Simulation summary

Pt (Fm-3m) by PBEsol -> density of states within about 0.4 eV of the Fermi level 1.506 states/eV per atom, Drude plasma energy (mean over directions) 8.806 eV, resistivity times mean free path, ρλ (mean over directions) 3.491 10⁻¹⁶ Ω m²; vs experimental value: plasma energy = 5.1 eV
HInO₂ (#31), (100) facet, 8.2-Å-thick slab by PBEsol -> surface energy 1.3 J/m²
SnTiSe₄ (#12), ultrathin sheet, 3 layers thick by LDA -> work function 6.0 eV
Al₅P₃Sb₂ (#160), (112̄0) facet, 6.1-Å-thick slab by PBE -> mean distance to the nearest neighbour 2.424 Å, distance between the film's outermost nuclei 5.008 Å, shortest distance between two atoms 2.332 Å
SnZn₂SiO₆ (#146), Ag_Zn defect (3-fold site), 1/8 substitution by PBE -> substitution energy 3.6 eV
orthorhombic PtSi (Pnma), (001) surface, 9.0 Å film by r2SCAN -> work function 4.9 eV; vs experimental value: PtSi (Pnma): work function = 5.4 eV (approximate mid-value of reported values)
Nb2CN (Pmmn), (010) surface, 6.6 Å film by PBEsol -> surface energy 1.6 J/m²
Sn2GeSi (P3m1), neutral Sn vacancy (next to 4 Sn), 32-atom cell, from the pure elements by r2SCAN -> formation energy 1.2 eV
GaLiO₂ (#33), (100) facet, 10.8-Å-thick slab by PBEsol -> ionization energy 5.7 eV
SrBaSi₄ (#10) by revPBE -> density of states within about 0.4 eV of the Fermi level 0.286 states/eV per atom
Li3AsO4 (Pmn21) by PBEsol -> highest zone-centre vibration of the computed cell 805.6 cm⁻¹
Hf3Nb5C8 (Amm2) by PBEsol (remark: doubtful: it includes the strain energy of another functional's geometry) -> formation energy -0.8 eV per atom
Pt₃SSe₅ (#146) by LDA (remark: doubtful) -> density of states within about 0.2 eV of the Fermi level 0.226 states/eV per atom
altaite (PbTe), (001) facet, 16.1-Å-thick slab by optB88-vdW -> ionization energy 4.9 eV; vs experimental value: PbTe (Fm-3m): ionisation energy = 5 eV (photoemission threshold)
NbTaC₂ (#166), (112̄0) facet, 4.8-Å-thick slab by PBE -> density of states within about 0.2 eV of the Fermi level 0.590 states/eV per atom
YbBaPBr (#160), (112̄0) facet, 8.9-Å-thick slab by HSEsol (remark: 4f levels left out) -> calculated smallest direct gap 1.848 eV
cubic PtRb₂I₆ by HSE06@PBE -> calculated band gap 1.1 eV; vs experimental value: band gap = 1.33 eV (powder)
3R-MoS₂ (#160), ultrathin sheet, 2 layers thick by LDA (remark: doubtful) -> ionization energy 5.5 eV; vs experimental value: MoS2 (2H monolayer, P63/mmc): ionisation energy = 6.02 eV (monolayer, UPS)
WNbSe₄ (#187), Nb_W⁰ defect, supercell of 24 atoms by GFN1-xTB (tight binding) (remark: doubtful: it relaxed to a cell whose proportions differ from the given one's by over 8%) -> density of states within about 0.4 eV of the Fermi level 0.732 states/eV per atom
tetragonal Pt₂Si, Pt_Si⁰ defect, Si-rich environment, 24 atoms per supercell by PBEsol -> formation energy 5.0 eV
rock-salt SrS (Fm-3m), (001) surface, 8.9 Å film by r2SCAN -> electron affinity 1.8 eV
rocksalt AgCl by PBE0@PBE -> calculated band gap 3.1 eV; vs experimental value: band gap = 3.0 eV
Pd₂GeSi (#4) by RPBE (remark: doubtful: it includes the strain energy of another functional's geometry) -> formation energy -0.3 eV per atom
C49 TiSi₂, (001) facet, 7.1-Å-thick slab by revPBE -> work function 4.2 eV; vs experimental value: TiSi2 (Fddd): work function = 3.95 eV
cubic BaCl₂, (111) facet, 8.5-Å-thick slab by PBE0@PBE -> electron affinity 1.2 eV
MoWSe₄ (#59) by optB88-vdW -> hole mass (harmonic mean over directions) 0.895 m_e
GeBiTe2 (R-3m), (11-20) surface, 8.3 Å film by PBEsol -> calculated band gap 0.0 eV
Y2TaNbO8 (C2), Zr substituting for Y (site 2 of 2), 1 in 4 by rSCAN (remark: doubtful: it includes the strain energy of another functional's geometry) -> substitution energy 1.9 eV
fct PtCo, (110) facet, 5.6-Å-thick slab by PBEsol -> mean distance to the nearest neighbour 2.593 Å, distance between the film's outermost nuclei 3.739 Å, shortest distance between two atoms 2.571 Å
Ti₃ZrTe₄P₂, V_Ti⁰ defect (site 3 of 3) in a sheet, supercell of 20 atoms by LDA -> work function 5.2 eV
Cu₂SrSb₂ (#129), (110) facet, 4.5-Å-thick slab by r2SCAN -> mean distance to the nearest neighbour 2.667 Å, distance between the film's outermost nuclei 2.955 Å, shortest distance between two atoms 2.548 Å
Mn₂DySi₂ (#139), (100) facet, 3.9-Å-thick slab by PBEsol -> surface energy 2.2 J/m²